With EAM (force field), we obtain for alpha-Mg (under biaxial strain of -2.4% in the (112̄0) plane) a volume per atom of 22 Å3/atom. In experiments on unstrained Mg (P63/mmc), the volume is 23.24 Å³/atom (diffraction).